{"formula": "PtZn2", "sg": "Fm-3m", "xc": "MACE-MPA-0 (machine-learned potential)", "volume [Å³/atom]": 17.7}
{"formula": "ordered Ta0.5Nb0.5N", "sg": "P3m1", "case": "ε_[11-20] = -2%, uniaxial", "xc": "PET-MAD-S 1.6 (machine-learned potential)", "volume [Å³/atom]": 10.5}
{"formula": "CaHBO3", "sg": "P21/c", "case": "biaxially strained by +2% in the (001) plane", "xc": "MACE-MPA-0 (machine-learned potential)", "volume [Å³/atom]": 11.1, "measured": "unstrained CaHBO3 (P21/c): volume = 10.61 Å³/atom (diffraction)"}
{"formula": "ordered Mg0.5Zn0.5SiO3", "sg": "Cm", "case": "biaxially strained by +0.5% in the (100) plane", "xc": "PBEsol", "volume [Å³/atom]": 10.2}
{"formula": "SnCl4", "sg": "P2/c", "xc": "r2SCAN+D3(BJ)", "volume [Å³/atom]": 26.6}
{"formula": "Sr3Cr2O5F2", "sg": "I4/mmm", "xc": "PBE+U", "volume [Å³/atom]": 13.7}
{"formula": "Ni4PtSi3", "sg": "R3", "xc": "r2SCAN", "volume [Å³/atom]": 11.8}
{"formula": "WGeSi", "sg": "Cmmm", "case": "-2.4% biaxial strain in the (001) plane", "xc": "PBE", "volume [Å³/atom]": 14.0}
{"formula": "Mg2CdZnO4", "sg": "P4/mmm", "case": "P4mm order with 57% unlike pairs", "xc": "PBE", "volume [Å³/atom]": 11.0}
{"formula": "Hf3Ge2", "sg": "P4/mbm", "xc": "PBE", "volume [Å³/atom]": 19.1}
{"formula": "CdHgI4", "sg": "P-4m2", "xc": "LDA", "volume [Å³/atom]": 38.4}
{"formula": "YSc3Al2N6", "sg": "P3m1", "case": "P3m1 order with 8% unlike pairs", "xc": "PBE", "volume [Å³/atom]": 11.0}
{"formula": "ordered W0.5Mo0.5S1.5Te0.5", "sg": "P21/m", "xc": "rVV10", "volume [Å³/atom]": 20.7}
{"formula": "VWN", "sg": "P4/nmm", "xc": "PBEsol", "volume [Å³/atom]": 10.9}
{"formula": "NiAl", "sg": "R-3m", "xc": "PBE", "volume [Å³/atom]": 12.6, "measured": "NiAl (Pm-3m): volume = 11.96 Å³/atom (diffraction)"}
{"formula": "AlB3N2P2", "sg": "R3m", "case": "at a pressure of 6 GPa", "xc": "PBE", "volume [Å³/atom]": 9.8}
{"formula": "cubic SrZrO3", "case": "at a pressure of 2.5 GPa", "xc": "PBE", "volume [Å³/atom]": 14.3, "measured": "SrZrO3 (Pnma) at ambient pressure: volume = 13.79 Å³/atom (diffraction)"}
{"formula": "Ruddlesden–Popper Sr3Ti2O7", "sg": "I4/mmm", "case": "+2% biaxial strain in the (001) plane", "xc": "AM05", "volume [Å³/atom]": 13.2, "measured": "unstrained Sr3Ti2O7 (I4/mmm): volume = 12.92 Å³/atom (diffraction)"}
{"formula": "ordered Si0.5Ge0.5O2", "sg": "Cmmm", "xc": "PBEsol", "volume [Å³/atom]": 8.8}
{"formula": "ordered Sn0.25Ge0.75Se", "sg": "Pm", "xc": "rev-vdW-DF2", "volume [Å³/atom]": 24.5}
{"formula": "NbReS2Se2", "sg": "R3m", "case": "at a pressure of 2 GPa", "xc": "PBE+D3(BJ)", "volume [Å³/atom]": 18.0}
{"formula": "Nb2CuAl", "sg": "Pmmm", "case": "biaxially strained by +2% in the (001) plane", "xc": "rev-vdW-DF2", "volume [Å³/atom]": 16.3}
{"formula": "TiNb2CN2", "sg": "I4mm", "case": "ε_[001] = -1.6%, uniaxial", "xc": "PBE", "volume [Å³/atom]": 10.5}
{"formula": "Ba2TiSnO6", "sg": "Pmm2", "xc": "PBEsol", "volume [Å³/atom]": 13.7}
{"formula": "K2AuInCl6", "sg": "Fm-3m", "xc": "PBEsol", "volume [Å³/atom]": 27.2}
{"formula": "alpha-quartz SiO2", "sg": "P3221", "case": "+2% uniaxial strain along [1-100]", "xc": "rigid-ion Morse (force field)", "volume [Å³/atom]": 12.9, "measured": "unstrained SiO2 (P3221): volume = 12.57 Å³/atom (diffraction)"}
{"formula": "ordered InSe0.75S0.25", "sg": "P3m1", "case": "ε_[1-100] = +1%, uniaxial", "xc": "PBE+D3(BJ)", "volume [Å³/atom]": 28.4}
{"formula": "RbNaHI", "sg": "P4mm", "case": "ε_[001] = -1%, uniaxial", "xc": "PBE+D3(BJ)", "volume [Å³/atom]": 32.6}
{"formula": "ordered GeZr0.5Ti0.5O3", "sg": "P4/mmm", "xc": "SevenNet-0 (machine-learned potential)", "volume [Å³/atom]": 13.1}
{"formula": "WTaSe2Te2", "sg": "P3m1", "xc": "rev-vdW-DF2", "volume [Å³/atom]": 23.7}
{"formula": "NiSi", "sg": "Pmmn", "case": "ε_[010] = +1.2%, uniaxial", "xc": "PBE", "volume [Å³/atom]": 11.7, "measured": "unstrained NiSi (Pnma): volume = 12.15 Å³/atom (diffraction)"}
{"formula": "tetrataenite (FeNi)", "xc": "PBEsol", "volume [Å³/atom]": 10.8, "measured": "volume = 11.49 Å³/atom (diffraction)"}